Ca4Ga4Al2O14 (Cm); HSE06 hybrid DFT; theoretical E_gap 4.5 eV
Al15Sn8SbO32 (P1); r2SCANh; magnetic moment per atom 0.0 μB/atom
MoZr17O18 (P-62m); r2SCAN meta-GGA; magnetic moment per atom 0.0 μB/atom
Ni2Fe3Mn3Zr4 (R-3m); r2SCAN meta-GGA (remark: the magnetic order is undecided); largest atom-resolved magnetic moment 3.13 μB; magnetization 0.54 T; unsigned degree of spin polarisation at EF 20 %; energy gain of the FM state over the most stable alternative spin configuration 0.0 meV per magnetic atom
BaO (F-43m), (110) facet; r2SCAN meta-GGA; ionization energy 2.9 eV; vs observed: BaO (Fm-3m): ionisation energy = 5 eV (photoemission threshold)
HfAgCsTe2S (P21/m); r2SCAN+rVV10; density 6.50 g/cm3; energy relative to competing phases -11 meV atom⁻¹; cohesive energy 4.26 eV per atom
Zn11Sr (I41/amd); r2SCAN meta-GGA; density 7.02 g/cm3; energy relative to competing phases 16 meV atom⁻¹; cohesive energy 1.71 eV per atom; total DOS at the Fermi energy 0.16 per eV per atom
NpThO4 (Fd-3m); r2SCAN meta-GGA; average volume per atom 14 Å³/atom
AuHg2CsSi2Te6 (P2/c); r2SCAN+rVV10; magnetic moment per atom 0.0 μB/atom
half-Heusler CoTiSb, (110) facet, no spin; r2SCAN meta-GGA; ionization energy 4.4 eV
Ga3Ni2 (P-3m1); r2SCAN meta-GGA; formation enthalpy -0.4 eV per atom
ordered In0.8Al0.2As (C2); the study of doping limits (r2SCAN, against HSE06's band edges); p-type doping limit above the VBM -0.44 eV; upper limit of the Fermi level under n-type doping, measured down from the CBM -1.00 eV
Al4Zn2Ir (Cmcm), (111) facet, slab: large; r2SCAN meta-GGA; energy of chlorine adsorption with the regularized-restored SCAN (r²SCAN) functional -1.71 eV; r2SCAN Ead(OH) -1.81 eV; r2SCAN adsorption energy of Cl relative to that of OH 0.10 eV
LaO(NO3) (R32); r2SCAN meta-GGA; theoretical E_gap 2.1 eV
Sr32Ge7RuN32 (C2); r2SCANh; average volume per atom 18 Å³/atom
SnScBiO6 (P42nm); HSE06 hybrid DFT; theoretical minimum vertical gap between the valence and conduction bands 2.38 eV; theoretical electronic band gap Eg with SOC included 2.42 eV
Ba2AgWO6 (I4/m); r2SCAN+U; shear elastic modulus 42 GPa; modulus of elasticity 112 GPa
Pt2GeSi (P21/m); r2SCAN meta-GGA; average volume per atom 16 Å³/atom
Fe12CN2 (P312), (10-10) facet; r2SCAN meta-GGA; E_surf 2.0 J/m²
MoSeS (Cm); r2SCAN meta-GGA; formation enthalpy -0.9 eV per atom
V8Y7O24 (P1); r2SCAN meta-GGA; average volume per atom 11 Å³/atom
Ta2CuO6 (P42/mnm); r2SCAN+U+rVV10; average volume per atom 11 Å³/atom
geikielite (MgTiO3) (R-3); r2SCAN+U; incompressibility 179 GPa; vs observed: bulk modulus = 161 GPa (single crystal, high-pressure single-crystal X-ray diffraction)
Zr2PS2 (R-3m); r2SCAN+rVV10; formation enthalpy -1.7 eV per atom
PbTaSbO6 (P312); r2SCAN meta-GGA; average volume per atom 15 Å³/atom
HfMoCo2Si2 (Pmc21); r2SCAN+rVV10; formation enthalpy -0.7 eV per atom
Sr4NiFeGe2O12 (P4/mmm); r2SCAN meta-GGA; density 6.06 g/cm3; energy relative to competing phases 83 meV atom⁻¹; cohesive energy 5.15 eV per atom; total DOS at the Fermi energy 0.12 per eV per atom
Ti28Al8C21 (P-3); DFT-LDA; magnetic moment per atom 0.0 μB/atom
MoLu3La3Sb2 (P-62m), (11-20) facet; r2SCAN meta-GGA; E_surf 0.9 J/m²
AlY16Si11 (P-4), dilute Al solute; DFT-LDA; dopant heat of solution ΔH_sol -0.10 eV; dopant solution energy at the solubility limit 0.62 eV; ΔV per solute atom 4.4 Å3; Eb (solute–vacancy) 0.14 eV
SnNbTiHfB5 (P-6m2); r2SCAN meta-GGA; elongation of the equilibrium crystal habit 1; equilibrium morphology flatness 4.19; percentage area of the main crystallographic form in the equilibrium habit 65 %; area-averaged γ of the equilibrium crystal shape (ECS) 1.18 J/m²; E_form (5 nm NP) -0.668 eV per atom; Wulff crystal sphericity 0.67
AlInS3 (P61), (10-11) facet; r2SCAN meta-GGA; E_surf 0.6 J/m²